Q: What does PBE+D3(BJ) give for NbWS<sub>2</sub>Se<sub>2</sub> (#187)?
A: The cell volume per atom is 19.2 Å³ per atom.

Task: estimate the PET-MAD-S 1.6 (machine-learned potential) result for CdGeN2 (P3m1).
Answer: cell volume per atom 13.6 Å³ per atom

Q: What does DFT (PBE) give for CrVSe4 (Imma)?
A: The cell volume per atom is 21.0 Å³ per atom.

Q: What does PET-MAD-S 1.6 (machine-learned potential) give for Ga<sub>3</sub>As<sub>2</sub>Sb (#156) ((0001) biaxial strain, ε = -1%)?
A: The cell volume per atom is 24.4 Å³ per atom.

Task: estimate the PET-OMat-S (machine-learned potential) result for PtPd<sub>2</sub>NiSi<sub>2</sub> (#115) ((100) biaxial strain, ε = +1.5%).
Answer: cell volume per atom 15.1 Å³ per atom

Q: What does DFT (r2SCAN) give for Cd<sub>2</sub>Zn<sub>3</sub>Se<sub>2</sub>Te<sub>3</sub> (#8)?
A: The cell volume per atom is 28.6 Å³ per atom.

As measured, SiS2 (I-42d) has a volume of 21.34 Å³/atom (diffraction).
Task: estimate the PBE+D3 result for SiS<sub>2</sub> (silicon(IV) sulfide) (#5).
Answer: cell volume per atom 25.6 Å³ per atom

Q: What does DFT (LDA) give for TaNb (#65)?
A: The cell volume per atom is 17.1 Å³ per atom.

Experiment gives SiC (R3m) a volume of 10.35 Å³/atom (diffraction).
Task: estimate the DFT (PBE) result for SiC (carborundum) (#187).
Answer: cell volume per atom 9.1 Å³ per atom

In experiments on K4ZnP2 (R-3m), the volume is 34.53 Å³/atom (diffraction).
Q: What does WC give for K4ZnP2 (C2221)?
A: The cell volume per atom is 30.6 Å³ per atom.

In experiments on unstrained CsMnCl3 (R-3m), the volume is 27.94 Å³/atom (diffraction).
Q: What does DFT (PBEsol) give for CsMnCl<sub>3</sub> (caesium manganese chloride) (#166) (+3% [1-100] uniaxial strain) (remark: not the ground state)?
A: The cell volume per atom is 27.4 Å³ per atom.

In the lab, Zr3GeO8 (I-42m) shows a volume of 10.91 Å³/atom (diffraction).
Q: What does MACE-MPA-0+D3(BJ) (machine-learned potential) give for Zr<sub>3</sub>GeO<sub>8</sub> (#38)?
A: The cell volume per atom is 11.2 Å³ per atom.